Calculated properties

Task: estimate the B3LYP result for a neutral Cl vacancy in VCl3 in P-31m (24-atom cell) (remark: doubtful).
Answer: theoretical widest gap near the Fermi level 0.880 eV
Experimentally, VCl3 (R-3) has a band gap of 2.08 eV (film, 1 layer, 4.3 K, scanning tunnelling spectroscopy).

Q: What does r²SCAN+SOC give for the (112̄0) Hf₄AuZnN₂ surface in P6̄m2 (4.8 Å thick layer)?
A: The work function is 3.7 eV.

Task: estimate the TM result for CaPtP in P3̄m1 (remark: doubtful).
Answer: density of states within about 0.4 eV of the Fermi level 0.512 states/eV per atom

Q: What does PBE0 give for S substituting for Br (next to 1 Pd) in Cs2PdHgBr6 in I4/mmm (1 in 24)?
A: The theoretical widest gap near the Fermi level is 2.506 eV, the theoretical gap between filled and empty levels is 2.506 eV, the net spin moment of the cell is 1 μB and the largest spin moment on one atom is 0.561 μB.

Q: What does hybrid DFT (HSE06) give for Rb4I7Cl in Amm2?
A: The density is 3.235 g/cm³, the mean distance to the nearest neighbour is 3.208 Å, the lattice constant a is 7.227 Å, the lattice constant b is 7.212 Å, the lattice constant c is 24.93 Å and the mean distance from Cl to its nearest neighbour is 2.448 Å.

Task: estimate the rVV10 result for the (111) NpH₂ surface in Fm3̄m (11.8 Å thick layer) (remark: not the ground state).
Answer: density of states within about 0.2 eV of the Fermi level 0.967 states/eV per atom, spin polarisation near the Fermi level 64.29 % and largest spin moment on one atom 3.045 μB

Task: estimate the DFT (LDA) result for the (001) FeAl₅ surface in Pmma (13.9 Å thick layer).
Answer: work function 4.4 eV

Task: estimate the DFT (PBEsol) result for the (010) CrCoP surface in Pnma (3.5 Å thick layer).
Answer: net magnetic moment 0.9 μB per atom

Task: estimate the SCAN result for a neutral Ag interstitial in Au2Ag in I41/amd (24-atom cell).
Answer: density of states within about 0.4 eV of the Fermi level 0.270 states/eV per atom

Task: estimate the DFT (LDA) result for the (110) PdNiSb surface in F4̄3m (4.1 Å thick layer).
Answer: density of states within about 0.2 eV of the Fermi level 0.788 states/eV per atom

Task: estimate the DFT (LDA) result for the (010) surface of LiO in Pnma (9.8 Å film).
Answer: electron affinity 3.2 eV

Q: What does DFT (PBEsol) give for the H(N) defect (site 2 of 3) in TiNb₂N₃ in P6̄m2 (16.7% H doping)?
A: The density of states within about 0.4 eV of the Fermi level is 0.389 states/eV per atom.